First-principles data

DFT (r2SCAN) predicts that full-Heusler Co2MnSi has a net magnetic moment μ of 1.25 μ_B/atom. Experiment gives it a saturation moment per atom of 1.248 μB (L2_1 full Heusler, 100 K, SQUID magnetometry). TASK gives ZrSi2 in Cmcm a D(E) averaged from about 0.4 eV below to about 0.4 eV above E_F of 0.223 states/eV per atom. DFT (PBEsol) gives MgTaPtAu in P4/mmm (2 + 2 superlattice) an incompressibility of 156 GPa. DFT (r2SCAN) gives Rb2ZrI3Br3 in R-3m (2 + 2 superlattice) (remark: doubtful) an electron band mass of 1.44 m_e. DFT (r2SCAN) predicts that Cu4Sn2BiSb in P-6m2 (periodic 1/1 multilayer) has a theoretical energy band gap of 0.00 eV. DFT (r2SCAN) predicts that lanthanum orthotantalate in P2/c has a volume per atom of 13.8 Å³/atom. When LaTaO4 (Cmc21) is measured, the volume is 13.72 Å³/atom (diffraction). hybrid DFT (HSE06) gives ordered Al0.5Ga0.5N in P3m1 (periodic 2/2 multilayer) a density of 4.762 g cm⁻³, a mean nearest-neighbour (NN) spacing of 1.907 angstrom, an a of 3.144 angstrom, a cell length c of 10.16 angstrom, a mean interatomic distance between gallium and its 4 nearest neighbouring atoms of 1.936 angstrom and a mean interatomic distance between aluminum and its 4 nearest neighbouring atoms of 1.902 angstrom. SCAN predicts that Cd2Hg2SeTe3 in P3m1 (2 + 2 superlattice) has a theoretical energy band gap of 0.00 eV. DFT (PBEsol) predicts that VRu3 in Pm-3m has an incompressibility of 306 GPa. PET-MAD-S 1.6 (machine-learned potential) predicts that TaTiRu2 in Pmma (periodic 1/1 multilayer) has an E_form of -0.28 eV/atom. DFT-LDA gives MgVIrZn in F-43m a G_Hill of 56.73 GPa, an E_Hill of 153.9 GPa, a c11 of 215.4 GPa, a c12 of 160.2 GPa, a c44 of 91.47 GPa and an ω_max(Γ) of the simulation cell of 341.1 1/cm. hybrid DFT (HSE06) predicts that Ba2Ca2Mg3Cd in Fmmm (periodic 1/1 multilayer) has a volume per atom of 36.0 Å³/atom.